Computed values

1. rhombohedral W6Ni7 (R-3m), biaxially strained by +1.5% in the (0001) plane: r²SCAN a 4.794 angstrom, c lattice constant 25.42 angstrom, mass per unit volume 14.90 g cm⁻³, mean nearest-neighbour (NN) spacing 2.478 angstrom, min. Ni–1NN distance 2.380 angstrom, longest Ni–neighbour distance in the first coordination sphere 2.889 angstrom
2. monoclinic C22H8NiO6S12 (P2_1/c), under 1.5 GPa: r2SCAN+D3(BJ) a 8.434 angstrom, unit-cell parameter b 21.27 angstrom, c lattice constant 7.120 angstrom, mass per unit volume 2.123 g cm⁻³, mean nearest-neighbour (NN) spacing 1.341 angstrom, min. C–1NN distance 1.079 angstrom [lab value: C22H8NiO6S12 (P21/c): a = 8.634, b = 21.586, c = 7.596 Å (X-ray diffraction, on the paper's own axes)]
3. TiNBr (R-3m): r2SCAN+D3(BJ) a 3.431 angstrom, c lattice constant 28.35 angstrom, mass per unit volume 4.886 g cm⁻³, mean nearest-neighbour (NN) spacing 2.253 angstrom, min. Br–1NN distance 2.747 angstrom, longest Br–neighbour distance in the first coordination sphere 3.023 angstrom
4. MnFe2Si (Fm-3m): PBEsol a 5.522 angstrom, mass per unit volume 7.683 g cm⁻³, mean nearest-neighbour (NN) spacing 2.391 angstrom, min. Mn–1NN distance 2.391 angstrom, longest Mn–neighbour distance in the first coordination sphere 2.391 angstrom [lab value: a = 5.671 Å (experiment)]
5. monoclinic C5Cl3MnO5Sn (P2_1/c), biaxially strained by -1% in the (001) plane: r2SCAN+rVV10 a 13.66 angstrom, unit-cell parameter b 12.80 angstrom, c lattice constant 12.86 angstrom, mass per unit volume 2.505 g cm⁻³, mean nearest-neighbour (NN) spacing 1.506 angstrom, min. Mn–1NN distance 1.818 angstrom [lab value: C5Cl3MnO5Sn (P21/c): a = 14.1, b = 13.38, c = 13.27 Å (crystal structure determination, on the paper's own axes)]
6. trigonal BaY2Se3 (P-3m1), chemically ordered, C2/m: r²SCAN a 4.209 angstrom, c lattice constant 10.65 angstrom, mass per unit volume 5.610 g cm⁻³, mean nearest-neighbour (NN) spacing 2.961 angstrom
7. trigonal NbVInC (P-3m1): r²SCAN a 3.123 angstrom, c lattice constant 13.87 angstrom, mass per unit volume 7.676 g cm⁻³, mean nearest-neighbour (NN) spacing 2.314 angstrom
8. rhombohedral ordered K0.5Na0.5Sr0.5Ca0.5I3 (R3), uniaxial strain ε = -2% along [11-20]: PBEsol a 8.245 angstrom, c lattice constant 21.80 angstrom, mass per unit volume 3.745 g cm⁻³, mean nearest-neighbour (NN) spacing 3.158 angstrom, min. K–1NN distance 3.376 angstrom, longest K–neighbour distance in the first coordination sphere 3.569 angstrom
9. triclinic C10H8N2S (P-1), under 3 GPa: r2SCAN+D3(BJ) a 5.312 angstrom, unit-cell parameter b 7.557 angstrom, c lattice constant 9.979 angstrom, mass per unit volume 1.717 g cm⁻³, mean nearest-neighbour (NN) spacing 1.166 angstrom, min. H–1NN distance 1.075 angstrom [lab value: C10H8N2S (P-1): a = 5.628, b = 8.359, c = 10.3 Å (120 K, X-ray diffraction, on the paper's own axes)]
10. rhombohedral Sc3C2 (R-3m), under 15 GPa: r²SCAN a 3.245 angstrom, c lattice constant 23.88 angstrom, mass per unit volume 3.634 g cm⁻³, mean nearest-neighbour (NN) spacing 2.186 angstrom, min. C–1NN distance 2.146 angstrom, longest C–neighbour distance in the first coordination sphere 2.347 angstrom
11. SnGePb6 (Pmm2): r²SCAN a 4.743 angstrom, unit-cell parameter b 4.757 angstrom, c lattice constant 13.66 angstrom, mass per unit volume 7.726 g cm⁻³, mean nearest-neighbour (NN) spacing 2.893 angstrom, min. Pb–1NN distance 2.807 angstrom
12. Pt3ZrTeSe7 (P3m1), at 2 GPa: r2SCAN+D3(BJ) a 3.767 angstrom, c lattice constant 21.06 angstrom, mass per unit volume 8.707 g cm⁻³, mean nearest-neighbour (NN) spacing 2.570 angstrom, min. Se–1NN distance 2.511 angstrom, longest Se–neighbour distance in the first coordination sphere 2.686 angstrom
13. cubic PtNi3Al4 (Im-3m): r²SCAN a 5.851 angstrom, mass per unit volume 7.945 g cm⁻³, mean nearest-neighbour (NN) spacing 2.533 angstrom
14. tetragonal YGe2 (I4_1/amd), biaxially strained by -2% in the (001) plane: r²SCAN a 3.889 angstrom, c lattice constant 16.73 angstrom, mass per unit volume 6.147 g cm⁻³, mean nearest-neighbour (NN) spacing 2.676 angstrom, min. Ge–1NN distance 2.491 angstrom, longest Ge–neighbour distance in the first coordination sphere 2.625 angstrom [lab value: unstrained YGe2 (ThSi2 type, I41/amd): a = 4.06, c = 13.68 Å]
15. monoclinic MoTa2Nb4 (C2/m), under 9 GPa: r²SCAN a 10.20 angstrom, unit-cell parameter b 3.225 angstrom, c lattice constant 7.281 angstrom, mass per unit volume 11.64 g cm⁻³, mean nearest-neighbour (NN) spacing 2.742 angstrom, min. Ta–1NN distance 2.729 angstrom
16. monoclinic ordered Rb0.5K0.5O3 (C2/m): r²SCAN a 7.507 angstrom, unit-cell parameter b 5.484 angstrom, c lattice constant 6.583 angstrom, mass per unit volume 2.706 g cm⁻³, mean nearest-neighbour (NN) spacing 1.673 angstrom, conventional-cell β 92.56 degrees
17. La2Pt2Pd4B (I4/mmm), -2% biaxial strain in the (001) plane: r²SCAN a 5.947 angstrom, c lattice constant 8.771 angstrom, mass per unit volume 11.82 g cm⁻³, mean nearest-neighbour (NN) spacing 2.355 angstrom, min. La–1NN distance 2.974 angstrom, longest La–neighbour distance in the first coordination sphere 3.040 angstrom
18. tetragonal SmSF (P4/nmm), under 4 GPa: PBEsol a 3.802 angstrom, c lattice constant 6.747 angstrom, mass per unit volume 6.858 g cm⁻³, mean nearest-neighbour (NN) spacing 2.562 angstrom, min. Sm–1NN distance 2.443 angstrom, longest Sm–neighbour distance in the first coordination sphere 2.443 angstrom [lab value: SmSF (P4/nmm) at ambient pressure: a = 3.872, c = 6.875 Å (diffraction); SmSF (tetragonal PbFCl type, P4/nmm) at ambient pressure: density = 6.49 g/cm³ (X-ray density)]
19. trigonal HfTiSnS6 (P3m1): r2SCAN+rVV10 a 3.575 angstrom, c lattice constant 17.54 angstrom, mass per unit volume 4.597 g cm⁻³, mean nearest-neighbour (NN) spacing 2.512 angstrom
20. tetragonal Cs2TlCl5 (I4mm), uniaxial strain ε = +1.5% along [110]: HSE06 a 7.945 angstrom, c lattice constant 9.829 angstrom, mass per unit volume 3.467 g cm⁻³, mean nearest-neighbour (NN) spacing 2.801 angstrom, min. Cl–1NN distance 2.455 angstrom, longest Cl–neighbour distance in the first coordination sphere 2.564 angstrom
21. tetragonal CrPd3 (I4/mmm): r²SCAN a 3.921 angstrom, c lattice constant 15.46 angstrom, mass per unit volume 10.38 g cm⁻³, mean nearest-neighbour (NN) spacing 2.746 angstrom, min. Cr–1NN distance 2.747 angstrom, longest Cr–neighbour distance in the first coordination sphere 2.772 angstrom
22. Ga2STe2 (Imm2), -0.75% biaxial strain in the (100) plane: HSE06 a 4.146 angstrom, unit-cell parameter b 11.91 angstrom, c lattice constant 5.872 angstrom, mass per unit volume 4.889 g cm⁻³, mean nearest-neighbour (NN) spacing 2.388 angstrom, relative change in the (100) interplanar spacing 0.161 %
23. orthorhombic FeBi2O6 (Pnnm): r²SCAN a 5.350 angstrom, unit-cell parameter b 5.709 angstrom, c lattice constant 8.461 angstrom, mass per unit volume 7.322 g cm⁻³, mean nearest-neighbour (NN) spacing 1.947 angstrom, min. Bi–1NN distance 2.239 angstrom
24. GaAl2N3 (Amm2): r²SCAN a 4.310 angstrom, unit-cell parameter b 3.303 angstrom, c lattice constant 17.16 angstrom, mass per unit volume 4.504 g cm⁻³, mean nearest-neighbour (NN) spacing 1.900 angstrom
25. tetragonal KAlSiO4 (I-4), biaxially strained by -0.5% in the (001) plane: HSE06 a 5.312 angstrom, c lattice constant 7.651 angstrom, mass per unit volume 2.433 g cm⁻³, mean nearest-neighbour (NN) spacing 1.803 angstrom, min. K–1NN distance 2.793 angstrom, longest K–neighbour distance in the first coordination sphere 2.793 angstrom [lab value: unstrained KAlSiO4 (kalsilite, hexagonal, P63): density = 2.61 g/cm³ (specific gravity of mineral)]
26. trigonal Ca3Ag2Sn2P4 (P-3m1): r2SCAN+rVV10 a 4.189 angstrom, c lattice constant 17.00 angstrom, mass per unit volume 4.483 g cm⁻³, mean nearest-neighbour (NN) spacing 2.709 angstrom
27. orthorhombic ordered Hg0.4Cd0.6Se0.8Te0.2 (Imm2), biaxially strained by -2% in the (100) plane: r²SCAN a 4.518 angstrom, unit-cell parameter b 4.340 angstrom, c lattice constant 30.38 angstrom, mass per unit volume 6.589 g cm⁻³, mean nearest-neighbour (NN) spacing 2.668 angstrom, min. Cd–1NN distance 2.641 angstrom
28. monoclinic Sc2CoGaGe (C2/m): r²SCAN a 9.812 angstrom, unit-cell parameter b 4.002 angstrom, c lattice constant 9.687 angstrom, mass per unit volume 5.668 g cm⁻³, mean nearest-neighbour (NN) spacing 2.533 angstrom, conventional-cell β 116.2 degrees
29. orthorhombic TiAl2 (Cmmm), under 6 GPa: r²SCAN a 3.854 angstrom, unit-cell parameter b 11.90 angstrom, c lattice constant 3.926 angstrom, mass per unit volume 3.758 g cm⁻³, mean nearest-neighbour (NN) spacing 2.684 angstrom, min. Ti–1NN distance 2.681 angstrom [lab value: TiAl2 (Cmmm): a = 3.959, b = 12.094, c = 4.032 Å (diffraction, on the paper's own axes); TiAl2 (I41/amd) at ambient pressure: density = 3.512 g/cm³ (X-ray density)]
30. tetragonal SrSnO3, uniaxial strain ε = -2.4% along [110]: HSE06 a 5.621 angstrom, c lattice constant 8.270 angstrom, mass per unit volume 6.468 g cm⁻³, mean nearest-neighbour (NN) spacing 2.146 angstrom, min. O–1NN distance 2.010 angstrom, longest O–neighbour distance in the first coordination sphere 2.068 angstrom [lab value: unstrained SrSnO3 (perovskite, Pnma): density = 6.434 g/cm³ (from unit-cell volume)]
31. ZnP2 (Pna21), at 10 GPa: HSE06 a 8.995 angstrom, unit-cell parameter b 4.951 angstrom, c lattice constant 4.828 angstrom, mass per unit volume 3.933 g cm⁻³, mean nearest-neighbour (NN) spacing 2.171 angstrom, min. P–1NN distance 2.122 angstrom [lab value: ZnP2 (phase not stated) at ambient pressure: density = 3.51 g/cm³]
32. Ti3Co2Si3 (Cmcm), -1.2% uniaxial strain along [010]: r²SCAN a 3.686 angstrom, unit-cell parameter b 9.507 angstrom, c lattice constant 12.20 angstrom, mass per unit volume 5.371 g cm⁻³, mean nearest-neighbour (NN) spacing 2.353 angstrom, min. Co–1NN distance 2.198 angstrom